Nd3NbO7 (Cmcm): theory against experiment

### Volume
| source | value | notes |
|---|---|---|
| DFT-HSE06 | 14.27 Å³/atom | calculated |
| DFT-r2SCAN | 14.32 Å³/atom | calculated |
| measured | 14.20 Å³/atom | diffraction |